DFT results

Ac1 Ag1 Bi2 (P4/nmm) by isotropic Eliashberg theory in PBEsol -> isotropic Migdal–Eliashberg critical temperature 0.3 K
Cl6 Hf1 Hg4 (C2/m) by DFT-r2SCAN -> crystal density 5.56 g/cm3, energy above the lowest-energy combination of other phases 17 meV atom⁻¹, atomization energy per atom 2.66 eV per atom
Pb1 Pt5 Si1 (P4/mmm) by DFT-r2SCAN -> ħω_p (r²SCAN) 2.89 eV, electrical resistivity of a square nanowire 8 nm wide at 300 K (r2SCAN) 35.4 μΩ cm, phonon-limited resistivity at 77 K from the Ziman formula (r2SCAN) 4.74 μΩ cm, phonon-limited (1/ρ)(dρ/dT) at T = 300 K 0.35 % per K, Drude relaxation time at 300 K (r2SCAN) 26.1 fs, resistivity anisotropy ρ_max/ρ_min (r2SCAN) 1.38
RbAg2P4 (I4/mmm) by DFT-r2SCAN -> ω_max(Γ) without LO-TO splitting 489 cm-1, frequency of the lowest-lying optical mode 61 cm-1, vibrational frequency of rubidium moving in phase with its own copies 66 cm-1
TaSeS (P63/mmc) by DFT-r2SCAN -> crystal density 7.62 g/cm3, energy above the lowest-energy combination of other phases 21 meV atom⁻¹, atomization energy per atom 5.53 eV per atom, DOS(EF) 0.55 per eV per atom
LiPbP (P63mc) by DFT-HSE06 -> calculated electronic band gap 0.23 eV
Lu5 Ni1 Pb3 (P63/mcm) by DFT-r2SCAN -> net magnetization 0.00 μ_B/atom
Cu1 H3 K1 (Pm-3m) by DFT-r2SCAN -> mean atomic volume 10.0 Å^3/atom
Bi2 Mg2 Pb1 (P-3m1) by r²SCAN+rVV10 -> heat of formation -0.22 eV per atom
β-PbF2 by DFT-HSE06 -> calculated Eg^dir 5.85 eV; vs measured: band gap = 5.0 eV (CaF2 type, approximate)
F1 Mg1 (P4/nmm) by DFT-r2SCAN -> mean atomic volume 14.4 Å^3/atom
I1 In1 O1 (Pmmn) by rev-vdW-DF2 -> crystal density 5.81 g/cm3, energy above the lowest-energy combination of other phases 32 meV atom⁻¹
Cd1 O6 Sb2 (P-31m) by r²SCAN+rVV10 -> calculated electronic band gap 2.43 eV; vs measured: optical gap = 3.48 eV (at an unstated temperature, from a diffuse-reflectance Tauc plot, on a powder)
Ag1 C1 N1 O1 (P21/m) by rev-vdW-DF2 -> crystal density 4.07 g/cm3, energy above the lowest-energy combination of other phases 258 meV atom⁻¹; vs measured: density = 4.09 g/cm³ (cyanate)
Ba1 F1 Sb1 Se2 (P21/m) by r²SCAN+rVV10 -> net magnetization 0.00 μ_B/atom
Br2 I1 Rb1 (C2/m) by r²SCAN+rVV10 -> calculated electronic band gap 2.00 eV